With HSE06, we obtain for the (010) surface of Mg2ZrO4 in C2/m (6.6 Å film) an ionization energy of 6.21 eV. With PBEsol, we obtain for HgCd3SeS3 in Amm2, no. 38 a formation energy of -0.49 eV per atom. Calculations on the point defect Rh_Ge in alpha-quartz germanium dioxide (16.7% Rh) with TASK yield a net spin moment of the cell of 1 μB and a largest spin moment on one atom of 0.648 μB. Calculations on a neutral Sb vacancy (site 2 of 3) in Ga6PAs2Sb3 in Cm (36-atom cell, from the pure elements) with BEEF-vdW (remark: doubtful: it includes the strain energy of another functional's geometry) yield a formation energy of 1.70 eV. Calculations on a neutral Pt vacancy in Sr3Pt4Zn4 in I-42m (33-atom cell, from the pure elements) with BEEF-vdW (remark: doubtful: it includes the strain energy of another functional's geometry) yield a formation energy of 1.22 eV. With LDA, we obtain for Ge3Te4 in R-3m, no. 166 (remark: doubtful: it includes the strain energy of another functional's geometry) a formation energy of -0.05 eV per atom. Calculations on a neutral La-on-Zn antisite (14-fold site) in La4PtZn3 in P4/mmm (32-atom cell, from the pure elements) with r2SCAN+rVV10 yield a formation energy of 1.07 eV. With HSE06, we obtain for TiAl2SrO6 (001) in C2/c, no. 15 (8.3 Å film) a computed smallest direct gap of 4.164 eV. Calculations on the (0001) surface of Ta3C2 in R-3c (9.9 Å film) with LDA yield a work function of 5.24 eV. Calculations on ZnHgTe2 (110) in I-42d, no. 122 (11.1 Å film) with HSE06 yield a surface energy of 0.20 J/m². With r2SCAN, we obtain for the neutral point defect v_Ge (site 2 of 5) in Si8Ge5Sn3 in P1, no. 1 (32-atom cell) a mean outward shift of the defect site's first shell of neighbours of -0.241 Å and a largest shift of a host atom of 0.440 Å. With PBEsol, we obtain for Pb2CGe (11-20) in R3m, no. 160 (6.1 Å film) a density of states within about 0.2 eV of the Fermi level of 0.326 states/eV per atom. Calculations on the neutral point defect v_Ru in RuMgAs in P-62m, no. 189 (54-atom cell, from the pure elements) with LDA (remark: doubtful: it includes the strain energy of another functional's geometry) yield a formation energy of 0.78 eV. With HSE06, we obtain for the point defect As_Zn in ZnAg2SiO4 in Pc, no. 7 (1 in 4) a computed widest gap near the Fermi level of 2.038 eV and a computed gap between filled and empty levels of 0.000 eV. Calculations on the point defect Sn_Zn in hexagonal zinc telluride in P6_3mc, no. 186 (1 in 18) with PET-MAD-S 1.6+D3(BJ) (machine-learned potential) yield a substitution energy of 1.82 eV. Calculations on Na substituting for Ti in B11 TiAu in P4/nmm (1 in 16) with r2SCAN yield a lattice constant a of 3.356 Å, a lattice constant c of 6.043 Å, a mean distance from the doped site to its 14 nearest neighbours of 3.030 Å and a change in volume per atom of 1.107 %. Calculations on cesium nickel bromide in P6_3/mmc, no. 194 with SevenNet-l3i5+D3(BJ) (machine-learned potential) yield a volume of 30.1 Å³ per atom. As measured, it has a volume of 29.66 Å³/atom (100 K, diffraction). With HSE06, we obtain for the (010) surface of Ca3YHf2As6 in C2/m (5.9 Å film) (remark: doubtful: it includes the strain energy of another functional's geometry) a surface energy of 1.26 J/m². Calculations on the (100) surface of In4GaAs2Sb3 in Imm2 (4.4 Å film) with PBEsol yield an electron affinity of 4.01 eV. Calculations on Zn3Ta (0001) in P6_3/mmc, no. 194 (15.5 Å film) with PBEsol yield a density of states within about 0.2 eV of the Fermi level of 0.574 states/eV per atom. With r2SCAN, we obtain for CuAu I (101) (6.6 Å film) a surface energy of 1.13 J/m². Calculations on the (10-10) surface of ZrTiMn4 in P-3m1 (4.1 Å film) with CHGNet 0.3.0 (machine-learned potential) yield a surface energy of 2.00 J/m². With r2SCAN, we obtain for Al4Ni2RhIr (11-20) in R-3m, no. 166 (10.4 Å film) a mean distance to the nearest neighbour of 2.487 Å, a distance between the film's outermost nuclei of 8.520 Å and a shortest distance between two atoms of 2.419 Å. Calculations on TaHfGe in Pnma, no. 62 with MACE-MPA-0 (machine-learned potential) yield a shear modulus (Hill average) of 92.08 GPa, a Young's modulus (Hill average) of 236.3 GPa, a highest zone-centre vibration of the computed cell of 241.8 cm⁻¹, a Poisson's ratio (Hill average) of 0.283, a longitudinal speed of sound in a polycrystal of 4.781 km/s and a transverse speed of sound in a polycrystal of 2.630 km/s. With SG4, we obtain for IrPTe (001) in P2_13, no. 198 (12.0 Å film) a computed smallest direct gap of 0.378 eV. With HSE06, we obtain for α-tin selenide a computed widest gap near the Fermi level of 1.093 eV and a computed gap between filled and empty levels of 1.093 eV. In experiments on it, the band gap is 0.9 eV (approximate). Calculations on the point defect B_N (next to 3 Hf and 3 Nb) in NbHfN2 in P-6m2, no. 187 (1 in 24) with PBEsol yield a density of states within about 0.4 eV of the Fermi level of 0.293 states/eV per atom. Calculations on PbZnS2 in P4/mmm, no. 123 with SCAN yield a density of states within about 0.4 eV of the Fermi level of 0.175 states/eV per atom. Calculations on Sn2SrRb2Se4 (010) in C2/m, no. 12 (4.2 Å film) with HSE06 yield a surface energy of 0.22 J/m². Calculations on the point defect Zn_Ni in nickel nitride in P6_322, no. 182 (1 in 18) with r2SCAN yield a lattice constant a of 4.612 Å, a lattice constant c of 4.236 Å, a mean distance from the doped site to its 2 nearest neighbours of 2.167 Å and a change in volume per atom of 1.707 %. Calculations on Cl substituting for Br in TiOBr in Pmmn (1 in 8) with r2SCAN+D3(BJ) (remark: doubtful: the cells may differ in a second way, such as a distortion that only some of them made, so their differences needn't come from the stated change) yield a lattice constant a of 3.325 Å, a lattice constant b of 3.969 Å, a lattice constant c of 8.050 Å, a mean distance from the doped site to its 2 nearest neighbours of 2.343 Å and a change in volume per atom of -1.392 %. Calculations on double perovskite CrCa2SbO6 (010) (11.0 Å film) with WC yield an ionization energy of 4.53 eV.